Simulation summary

orthorhombic MgZnO2 (space group #51), -1% biaxial strain parallel to (100) by MACE-MPA-0+D3(BJ) (machine-learned potential) => cell volume per atom 11.2 Å^3/atom
monoclinic Li6S2HBr (space group #5) by HSEsol => calculated lowest direct bandgap 4.799 eV
NiSi (space group P63/mmc) by GFN1-xTB (tight binding) => cell volume per atom 16.5 Å^3/atom [experimental value: NiSi (Pnma): volume 12.15 Å³/atom (diffraction)]
monoclinic Bi4SeS (space group #7) by PBEsol => cell volume per atom 28.2 Å^3/atom
tetragonal Au4NCl (space group #119), under an applied pressure of 4 GPa by PBEsol => average DOS within approximately ±0.2 eV of the Fermi level 0.218 states/eV per atom
orthorhombic SnGeN2 (space group #46) by LDA => calculated lowest direct bandgap 1.574 eV
Ba2TiZrO6 (space group Fm-3m) by PBEsol => heat of formation -3.31 eV/atom
Cs2HgInBr6 (space group P4/mmm) by PBEsol (remark: doubtful) => average DOS within approximately ±0.2 eV of the Fermi level 0.107 states/eV per atom